DFT results

hexagonal MnAu5 (P-62m, no. 189); r2SCAN meta-GGA (remark: without LO-TO splitting); highest zone-center phonon 160 cm⁻¹
trigonal TiPtS2Se2 (P-3m1, no. 164), at 4.5 GPa; GFN1-xTB (tight binding) (remark: doubtful: it relaxed to a cell whose proportions differ from the given one's by over 8%); calculated band gap 0.00 eV
zircon-type ScVO4; HISS; calculated smallest direct gap 5.059 eV; vs experiment: optical gap 3.49 eV (77 K, lowest band of the luminescence excitation spectrum)
cubic WIr7 (Fm-3m, no. 225); r2SCAN meta-GGA; formation energy -0.13 eV per atom
tetragonal SnGe4C (I-4m2, no. 119); DFT (PBEsol) (remark: doubtful: the cell is unstable against strain in DFT); elastic constant C11 65.95 GPa; elastic constant C12 107.4 GPa; elastic constant C13 57.65 GPa; elastic constant C33 117.7 GPa; elastic constant C44 46.82 GPa
hexagonal perovskite Ba5Ta4O15, +0.8% uniaxial strain parallel to [1-100]; HSE06 hybrid DFT (remark: without LO-TO splitting); highest zone-center phonon 876 cm⁻¹
tetragonal TiVW2 (P4/mmm, no. 123); HSE06 hybrid DFT (remark: without LO-TO splitting); highest zone-center phonon 297 cm⁻¹
trigonal CaRuNiO6 (P312, no. 149); HSE06 hybrid DFT; formation energy -1.22 eV per atom